Compound; Symmetry; Functional; Remark; Result; measured
LiNbO3-type FeTiO3; -; r2SCAN; -; "density 4.91 g/cm3; energy relative to competing phases 47 meV per atom; cohesive energy (E_coh) 6.10 eV/atom"; density 4.9 g/cm³ (wangdaodeite (LiNbO3 type))
YTh2H6; #139; r²SCAN+rVV10; -; "density 7.98 g/cm3; energy relative to competing phases 3 meV per atom; cohesive energy (E_coh) 4.14 eV/atom; density of states at the Fermi level 0.19 per eV per atom"; -
CaThNi4; #216; PBEsol; -; net magnetization 0.00 μB/atom; -
EuYAl2O6; #26; r2SCAN; -; net magnetization 0.60 μB/atom; -
NaLiBe2N2; #41; r²SCAN+rVV10; -; formation enthalpy -0.87 eV/atom; -
Cr23C6-type Fe23B6; #225; r2SCAN; -; net magnetization 1.98 μB/atom; -
BiTeBr; #156; r²SCAN+D4; -; net magnetization 0.00 μB/atom; -
BaPtPbF; #129; r2SCAN; -; "density 9.35 g/cm3; energy relative to competing phases 154 meV per atom; cohesive energy (E_coh) 4.68 eV/atom; density of states at the Fermi level 0.28 per eV per atom"; -
Cs3Ag3Bi2; R-3m; PBE; -; atomic volume 40.6 A^3/atom; -
GdYCu2Te4; #66; r2SCAN; -; "density 6.25 g/cm3; energy relative to competing phases 72 meV per atom; cohesive energy (E_coh) 4.13 eV/atom"; -
B2 LuAu; #221; PBE; -; net magnetization 0.00 μB/atom; -
K2LiRhF6; #225; HSE06; -; theoretical energy gap 4.45 eV; -
LiLaS2; Pmmn; HSE06; -; net magnetization 0.00 μB/atom; -
KMnCl3; #62; r2SCAN; -; atomic volume 24.4 A^3/atom; -
K4AlCr2F12; #131; r²SCAN+U; the magnetic order is undecided; "largest atomic magnetic moment 2.92 Bohr magnetons; net magnetization 0.31 T; Fermi-level spin polarization magnitude 100 %; E(lowest non-FM order) − E(FM) 0.0 meV per magnetic atom"; -
Na2RaSiO4; #4; r2SCAN; -; "density 4.96 g/cm3; energy relative to competing phases 45 meV per atom; cohesive energy (E_coh) 5.08 eV/atom"; -
BaMg5Sb4; P-3m1; r2SCAN; -; formation enthalpy -0.72 eV/atom; -
EuCu4P3; #123; r2SCAN; -; "density 6.94 g/cm3; energy relative to competing phases -10 meV per atom; cohesive energy (E_coh) 4.00 eV/atom; density of states at the Fermi level 0.30 per eV per atom"; -
Cs2HfO3; Cmcm; r²SCAN with spin-orbit coupling; -; "VBM spin splitting (r2SCAN) 0.000 meV; αR (VBM, r2SCAN) 0.00 eV Å; r2SCAN spin splitting at the conduction band minimum 0.000 meV; CBM Rashba splitting parameter calculated with r²SCAN 0.00 eV Å; valley splitting energy at the top of the valence band with the r2SCAN meta-GGA 0.000 meV"; -
LiTaFe2H6; Fm-3m; r2SCAN; -; "largest atomic magnetic moment 1.64 Bohr magnetons; net magnetization 0.00 T; E(lowest non-FM order) − E(FM) -81 meV per magnetic atom"; -
Cs5GdS4; #137; PBE; -; formation enthalpy -1.27 eV/atom; -
anti-CdCl2-type Cs2O; -; HSE06; -; theoretical Eg (direct) 2.92 eV; smallest direct gap 2.2 eV (powder, 4.2 K, optical absorption)
AlOF; #59; r²SCAN+rVV10; -; formation enthalpy -3.54 eV/atom; -
Rb2WS4; #11; HSE06; -; theoretical Eg (direct) 3.08 eV; -
La3RuIn; #221; r2SCAN; -; net magnetization 0.00 μB/atom; -
Ti5Mn2N2; I4/mmm; r2SCAN; -; atomic volume 12.1 A^3/atom; -
Cs2PdI5Br; #42; r2SCAN; -; formation enthalpy -0.97 eV/atom; -
LiTi2V2O6; #5; r2SCAN; -; formation enthalpy -2.81 eV/atom; -
ScTi3N5; #8; the RPA on formation and cohesion (on PBEsol's orbitals); -; cohesive energy in the random-phase approximation 6.03 eV/atom; -
CoPdSb4; #10; r2SCAN; -; atomic volume 22.0 A^3/atom; -
BaMg2Ir2; #139; r2SCAN; -; "density 8.56 g/cm3; cohesive energy (E_coh) 4.22 eV/atom; density of states at the Fermi level 0.16 per eV per atom"; -
Cs3NiO2(O2); P-1; r²SCAN+U; -; "density 4.80 g/cm3; energy relative to competing phases 34 meV per atom"; -